Computed values

Ga2AsBr (R3m); PBE0@PBE; calculated Eg: 2.39 eV
ordered Sn₁.₅Ge₀.₅SiN₄ (Pm, monoclinic), ε_[010] = -1.5%, uniaxial; PBE; a-axis length: 8.336 Å; unit cell dimension b: 3.156 Å; unit cell dimension c: 8.370 Å; theoretical density: 5.173 g cm⁻³; mean nearest-neighbour distance: 1.851 Å; minimum first-shell distance around N: 1.733 Å
silver iodide Ag₂I₃ (R3̄c, rhombohedral), pressure: 4.5 GPa; GFN1-xTB (tight binding); V/N: 29.3 Å³/atom
magnesium iron boride MgFe₂B₂ (I4/mmm, tetragonal); PBEsol (remark: not the ground state); net magnetic moment μ: 0.46 μB per atom
SrMgCl4 (Cmc21); PBE; minimum optical phonon frequency ω_min at the Γ point (imaginary modes negative): 31.60 1/cm; ε∞ (isotropic average): 2.933; direction-averaged n(0): 1.713
tantalum silicide Ta₃Si₅ (Pmmm, orthorhombic); r²SCAN; DOS within ~0.2 eV of EF: 0.333 states/eV per atom
Au-Cd compound AuCd (Pm3̄m, cubic), fixed AuZn cell; PET-OMat-S (machine-learned potential); bulk modulus K: 237 GPa
C15 ScAl₂ (Fd3̄m, cubic), (001) in-plane biaxial strain of +3%; PET-OMat-S (machine-learned potential) (remark: without LO-TO splitting); highest-frequency Γ mode without LO–TO splitting: 428 1/cm
potassium thallium iron fluoride K₂TlFeF₆ (Fm3̄m, cubic); r²SCAN; largest local magnetic moment (spin contribution): 4.270 Bohr magnetons
21R-SiC; PET-OMat-S (machine-learned potential); total-energy difference E − E_P63mc: -0.14 meV per atom
ZrSSe, nanosheet; HSE06; calculated direct gap Eg,dir: 2.045 eV
HfSi₄C₅ (I4̄m2, tetragonal); GFN1-xTB (tight binding) (remark: doubtful: the cell is unstable against strain in DFT); bulk modulus K: 174 GPa
cesium thallium bromide CsTlBr₂ (P3̄m1, trigonal); GW (G₀W₀@PBE); calculated direct gap Eg,dir: 5.017 eV
CoPd (Cmmm); PBE; net magnetic moment μ: 1.10 μB per atom [experiment: CoPd (Fm-3m): saturation moment per atom = 1.16 μB (extrapolated to 0 K and infinite field, magnetic induction)]
Sc-Ti-Ta-Ga compound ScTi₄TaGa₈ (C2/m, monoclinic), ε_[001] = -3%, uniaxial; PET-MAD-S 1.6 (machine-learned potential); V/N: 16.1 Å³/atom
SiGe5N8 (Pm); LDA; directional harmonic mean hole mass ⟨1/mh*⟩⁻¹: 1.326 m₀
tetragonal perovskite BaTiO₃, under biaxial strain of +3% in the (100) plane, other dimensions fixed; PBEsol; average in-plane stress (tensile positive): 7.421 GPa
GaAl2N3 (P3m1), +3% biaxial strain in the (0001) plane; PBE; E_strain: 26.18 meV per atom; average in-plane stress (tensile positive): 12.16 GPa
yttrium scandium gallium nitride Y₃Sc₂GaN₆ (Cm, monoclinic); PBEsol; ΔEf: -1.59 eV/atom
cubic LuH₂; LDA; V/N: 9.9 Å³/atom [experiment: volume = 10.62 Å³/atom (diffraction)]
ordered In₀.₂₅Al₀.₇₅P₀.₅As₀.₅ (R3m, rhombohedral), pressure: 2 GPa; PBE+D3; directional harmonic mean hole mass ⟨1/mh*⟩⁻¹: 0.280 m₀
ZnSiO₃ (Imm2, orthorhombic), Imm2 before geometry optimization; MACE-MPA-0 (machine-learned potential); V/N: 9.2 Å³/atom [experiment: ZnSiO3 (C2/c): volume = 11.05 Å³/atom (diffraction)]
SbGaNP (Pm), +1.5% uniaxial strain along [001]; RPBE; DOS within ~0.2 eV of EF: 0.102 states/eV per atom
Mg3ZnO4 (P4/mmm), at 10 GPa; LDA; calculated direct gap Eg,dir: 4.270 eV